crystal	space group	system	theory	result	experimental value
Cl6 Li1 Os1	R-3, rhombohedral	-	SevenNet-0 (machine-learned potential)	C44 7.55 GPa; Poisson's ratio from the Hill-averaged bulk and shear moduli 0.308; longitudinal acoustic velocity (polycrystalline average) 2.784 km/s; S-wave velocity of the polycrystalline material 1.466 km/s; elastic-constant Debye temperature T_D 170.6 K	-
Al1 Co2 Nd2	Immm, orthorhombic	at 10 GPa	PBEsol	atomic volume 16.3 Å3/atom	-
Bi1 Cs1 Sr1	P4/nmm, tetragonal	at 3 GPa	HSE06	atomic volume 43.6 Å3/atom	-
Pb4 S13 Sb6	P1, triclinic	at 1 GPa	rVV10	atomic volume 25.3 Å3/atom	Pb4 S13 Sb6 (P1) at ambient pressure: volume = 25.01 Å³/atom (diffraction)